Comparing methods with experiment: lattice constant c

CrSi2-type HfSn2. In the lab it is 7.599 Å (powder X-ray diffraction), 7.611 Å (polycrystal, powder X-ray diffraction) and 7.625 Å. Calculations give 7.581 Å with PBEsol, 7.698 Å with PBE and 7.623 Å with r2SCAN.

tetragonal BaCoS2. In the lab it is 8.942 Å (diffraction). Calculations give 8.975 Å with r2SCAN.

SrAg2Ge2 (I4/mmm). In the lab it is 10.85 Å (single crystal, single-crystal X-ray diffraction). Calculations give 10.81 Å with r2SCAN and 10.67 Å with PBEsol.

CoSn2 (I4/mcm). Experiment gives 5.452 Å (C16 (CuAl2 type), X-ray diffraction), 5.456 Å (C16), 5.452 Å (single crystal, 300 K, synchrotron single-crystal X-ray diffraction) and 5.44 Å (C16). Calculations give 5.429 Å with r2SCAN, 5.485 Å with PBE and 5.399 Å with PBEsol.

anyuiite (AuPb2). Experiment gives 5.658 Å (C16) and 5.65 Å (CuAl2 type (C16), X-ray diffraction). Calculations give 5.614 Å with LDA and 5.746 Å with r2SCAN.

LaRu2Si2 (I4/mmm). Experiment gives 9.951 Å (diffraction). Calculations give 9.984 Å with PBE, 9.978 Å with r2SCAN and 9.849 Å with PBEsol.

scheelite-type AgTcO4 (I41/a). Experiment gives 11.81 Å (100 K, diffraction) and 11.875 Å (scheelite, X-ray diffraction). Calculations give 11.33 Å with PBEsol, 11.59 Å with r2SCAN and 11.62 Å with PBE.

ZrBr2 (R-3). In the lab it is 9.287 Å (Zr6I12 type, X-ray powder diffraction). Calculations give 9.429 Å with r2SCAN.

NdCo4B4 (P42/n). Measurements give 3.795 Å (298 K). Calculations give 3.795 Å with PBE.

NbP (I41md). In the lab it is 11.379 Å (non-centrosymmetric tetragonal, 300 K, powder XRD), 11.373 Å (single crystal, single-crystal X-ray diffraction), 11.378 Å (β, NbAs type) and 11.408 Å (β). Calculations give 11.45 Å with r2SCAN, 11.29 Å with PBEsol and 11.44 Å with PBE.

KCuTe (P63/mmc). In the lab it is 9.95 Å. Calculations give 10.06 Å with r2SCAN and 10.11 Å with HSE06.

Sr2FeO4 (I4/mmm). In the lab it is 12.374 Å (1.8 K, neutron powder diffraction) and 12.391 Å (300 K, synchrotron powder X-ray diffraction). Calculations give 12.44 Å with PBE.